Calculated properties

Compound  Space group  System  measured  Theory  Result
FeVO<sub>4</sub>  F222  on the lattice of FeNbO4  unstrained FeVO4 (P-1): ordered moment = 4.51 μB (for Fe, the largest of three sites, along the ellipse's major axis, at 2 K, by neutron diffraction)  GGA-PBE  density of states within about 0.4 eV of the Fermi level 0.162 states/eV per atom; largest spin moment on one atom 3.581 μB
CaCuO2  Cmcm  on the lattice of SrCuO2  -  GGA-PBEsol  mean distance to the nearest neighbour 2.033 Å; mean distance from the Ca site to its 7 nearest neighbours 2.580 Å
WSeO<sub>6</sub>  Pmm2  -  -  GGA-PBEsol  formation energy -1.1 eV/atom
AgCuSn<sub>2</sub>  Pmm2  on the lattice of AgCuAl2  -  GGA-PBEsol  mean distance to the nearest neighbour 2.655 Å; mean distance from the Sn site to its 12 nearest neighbours 2.759 Å
MoTe<sub>2</sub>  -  two-dimensional crystal, +2.4% uniaxial strain along a shortest lattice vector  -  MACE-MPA-0 (machine-learned potential)  lowest optical phonon at the zone centre (negative if imaginary) 109.0 cm⁻¹
Zn<sub>4</sub>S<sub>2</sub>SeTe  P3m1  -  -  PET-OMat-S (machine-learned potential)  shear modulus (Hill average) 26.20 GPa; Young's modulus (Hill average) 67.96 GPa; elastic constant C11 92.91 GPa; elastic constant C12 41.02 GPa; elastic constant C13 30.72 GPa; elastic constant C33 111.8 GPa
SnCuPF  P4/mmm  -  -  r²SCAN  bulk modulus 79 GPa
CoFe  P3m1  -  CoFe (Pm-3m): volume = 11.66 Å³/atom (diffraction)  GGA-PBE  volume 11 Å³/atom